| Compound | Space group | Case | Theory | Remark | Result | experiment |
|---|---|---|---|---|---|---|
| CoNi2Pd | Cmmm | - | MACE-MPA-0 (machine-learned potential) | - | bulk modulus 194 GPa | - |
| BaFe2PbO6 | P4/mmm | -1.6% biaxial strain in the (001) plane | PBE | - | DOS within ~0.2 eV of E_F 0.243 states/eV per atom; spin polarization ratio near the Fermi energy -12.09 %; maximum local spin moment 2.811 μB; mean in-plane normal stress in the tension-positive convention -3.929 GPa | - |
| BaSrZr2O6 | Pmm2 | -0.75% biaxial strain in the (001) plane | r2SCAN | - | cell volume per atom 14.4 Å³/atom | - |
| ZrS2 | Fm-3m | - | PBEsol | doubtful | DOS within ~0.2 eV of E_F 0.200 states/eV per atom | - |
| GeWO5 | I4mm | - | PBE | - | calculated E_g^dir 2.101 eV | - |
| rock-salt TiN | Fm-3m | - | GFN1-xTB (tight binding) | - | cell volume per atom 9.2 Å³/atom | volume 9.49 Å³/atom (diffraction) |
| fluorite-type CoSi2 | Fm-3m | - | PET-MAD-S 1.6 (machine-learned potential) | without LO-TO splitting | highest optical phonon frequency at Γ 306 1/cm | - |
| LiFeN | P63mc | +1.5% uniaxial strain along [0001], other dimensions held | rSCAN | - | calculated E_g^dir 0.683 eV | - |
| Na4CdTl3 | P-4m2 | -1% biaxial strain in the (100) plane | PET-OMAD-S (machine-learned potential) | - | ΔE vs. the undeformed cell 0.791 meV/atom; mean in-plane normal stress in the tension-positive convention -0.519 GPa | - |
| normal spinel MnGa2O4 | - | - | LAK | - | magnetic moment 0.00 μB/atom | - |
| NiSi2 | Fm-3m | - | GFN1-xTB (tight binding) | - | lowest Γ-point phonon frequency excluding acoustic modes (imaginary reported as negative) 175.4 1/cm | - |
| Ba2SrHfTi2O9 | Cmmm | -1% biaxial strain in the (001) plane | PBE | - | cell volume per atom 13.2 Å³/atom | - |
| B2 TiRu | - | - | PBE | - | DOS within ~0.2 eV of E_F 0.272 states/eV per atom; Fermi-surface average of v_F 6.329 10⁵ m/s; directionally averaged bare plasma frequency 4.713 eV; product of resistivity and electron mean free path, averaged over directions 15.56 10⁻¹⁶ Ω m² | - |
| TaSiC2 | P3m1 | +3% biaxial strain in the (0001) plane, other dimensions held | PBEsol | - | DOS within ~0.4 eV of E_F 0.296 states/eV per atom; ΔE vs. the undeformed cell 29.69 meV/atom; mean in-plane normal stress in the tension-positive convention 13.00 GPa | - |
| MnO2 | Fm-3m | - | HSE06 | - | magnetic moment 1.00 μB/atom | - |
| AsGa2AlP4 | P-4m2 | - | HSE06 | - | calculated E_gap 0.00 eV | - |
| ZrTi3Ge4Si4 | C2 | - | r2SCAN | - | heat of formation -0.44 eV/atom | - |
| K3NaS2O8 | P-3m1 | -1.2% biaxial strain in the (10-10) plane | PBE0@PBE | - | calculated E_gap 8.33 eV | - |
| wurtzite BN | - | -1% biaxial strain in the (10-10) plane | PBE | without LO-TO splitting | highest optical phonon frequency at Γ 1124 1/cm | unstrained BN (hexagonal, P63/mmc): highest zone-centre phonon 1370 cm⁻¹ (Lorentz oscillator parameters from literature infrared data) |
| HfSiO4 | C2/m | on the lattice of HfTiO4 | PBE | - | calculated E_gap 3.84 eV | unstrained HfSiO4 (amorphous): band gap 6.0 eV |
| LaYCu2Sb4 | P4mm | - | MACE-MPA-0 (machine-learned potential) | - | second-order elastic constant C11 115.3 GPa; second-order elastic constant C12 47.52 GPa; second-order elastic constant C13 49.85 GPa; second-order elastic constant C33 96.61 GPa; second-order elastic constant C44 -16.85 GPa | - |
| Rb2Pd3Te4 | Fddd | +3% uniaxial strain along [100], other dimensions held | PBE | - | conduction-band effective mass 0.59 mₑ | - |
| SrH2GeO4 | I-42d | - | PBEsol | - | cell volume per atom 11.2 Å³/atom | - |
| ordered TiSi0.5Ge0.5 | Pmmm | at 5 GPa | PBEsol | - | cell volume per atom 14.3 Å³/atom | - |